PrNi5 in P6/mmm by B3LYP => cell volume per atom 14.8 Å³ per atom [measured: volume = 14.17 Å³/atom (diffraction)]
cubic sodium wolframate by HSE06, corrected for spin-orbit coupling => calculated smallest direct gap 6.70 eV
orthorhombic gadolinium orthoaluminate by r²SCAN+D4 => μ_spin(Gd) 6.86 μB [measured: ordered moment = 6.1 μB (for Gd, below 0.83 of the Néel temperature, neutron diffraction)]
Mo2N (dimolybdenum nitride) in I41/amd by MS2 => cell parameter a 4.235 Å, cell parameter along the c axis 7.929 Å [measured: a = 4.2, c = 8.01 Å (tetragonal)]
zabuyelite (dilithium carbonate) in C2/c, on the r2SCAN structure by RPA => crystal cohesive energy 4.94 eV per atom
alpha-silver gallate in R-3m by RPBE => bulk modulus B_0 122 GPa [measured: bulk modulus = 172 GPa (delafossite, powder, high-pressure X-ray diffraction)]
demicheleite-(Cl) (bismuth thiochloride) in Pnma, on the r2SCAN+rVV10 structure by an optimally tuned hybrid with spin-orbit coupling => calculated smallest direct gap 2.20 eV [measured: band gap = 1.89 eV (experimental value quoted from Springer Materials)]
greenockite (cadmium monosulfide) by PBEsol => cell parameter a 4.126 Å, cell parameter along the c axis 6.704 Å [measured: a = 4.136, c = 6.714 Å (hexagonal, 300 K)]
Sn5Ba in P6/mmm by r²SCAN+D4 => cell volume per atom 29.9 Å³ per atom
AgI (silver monoiodide) in F-43m by PBE => ΔE_f -0.27 eV per atom [measured: formation enthalpy = -14.91 kcal/mol (zinc blende (γ))]
CuSr2O2Br2 in I4/mmm, on the r2SCAN+U+rVV10 structure by r²SCAN+U+rVV10 with independent particles and r²SCAN+U+rVV10's gap (remark: at long wavelengths) => RI 2.15, birefringence magnitude 0.220
Bi3CsSe5 in Pnma by HSEsol => cell parameter a 22.648 Å, lattice constant b 4.124 Å, cell parameter along the c axis 12.324 Å [measured: a = 22.74, b = 4.171, c = 12.472 Å (293 K, diffraction, on the paper's own axes)]
URu2Si2 in I4/mmm by SCAN => ΔE_f -0.71 eV per atom
LaTe3 in Cmcm by HSE06+D3 => ΔE_f -1.28 eV per atom
SbAs (antimony arsenide) in R3m by PBE => cell volume per atom 26.7 Å³ per atom [measured: SbAs (R-3m): volume = 25.35 Å³/atom (diffraction)]
chalcopyrite copper iron disulfide, on the r2SCAN structure by G0W0 from HSE06 => calculated smallest direct gap 1.44 eV [measured: CuFeS2 (I-42d): smallest direct gap = 0.76 eV (film, spectroscopic ellipsometry)]